TaSbSe5 in Pm, at 2 GPa
functional: PBE+D3(BJ)
mean atomic volume: 26.7 Å^3/atom

monoclinic ordered Zr₀.₅Ti₀.₅O₂ in P2₁
functional: MACE-MPA-0 (machine-learned potential)
mean atomic volume: 11.1 Å^3/atom

hexagonal SnMoS₄ in P6̄m2
functional: r2SCAN+D3(BJ)
mean atomic volume: 20.1 Å^3/atom

rhombohedral ordered W₀.₂₅Mo₀.₇₅ in R3̄m, ε_[11̄00] = +2.4%, uniaxial
functional: PET-MAD-S 1.6 (machine-learned potential)
mean atomic volume: 16.0 Å^3/atom

trigonal Ge₃As₄ in P31c
functional: SevenNet-l3i5 (machine-learned potential)
mean atomic volume: 25.3 Å^3/atom

monoclinic NaSb in P2₁/c, (100) in-plane biaxial strain of -0.8%
functional: r²SCAN
mean atomic volume: 29.5 Å^3/atom
experiment: unstrained NaSb (P21/c): volume 29.80 Å³/atom (diffraction)

A15 Nb₃Si in Pm3̄n
functional: PBE
mean atomic volume: 16.7 Å^3/atom
experiment: Nb3Si (Pm-3m): volume 18.79 Å³/atom (diffraction)

trigonal Au₆Cs₄S₅ in P31m
functional: PBEsol
mean atomic volume: 32.4 Å^3/atom
experiment: volume 32.04 Å³/atom (diffraction)

orthorhombic VSmSb₃ in Pbcm
functional: PBE
mean atomic volume: 24.7 Å^3/atom

tetragonal Sc₂Pb₃O₅F₂ in I4/mmm
functional: PBEsol
mean atomic volume: 14.8 Å^3/atom

CrC in Fm-3m
functional: SevenNet-l3i5 (machine-learned potential)
mean atomic volume: 8.6 Å^3/atom

trigonal ReTaS₃Se in P3m1
functional: PBE+D3(BJ)
mean atomic volume: 18.5 Å^3/atom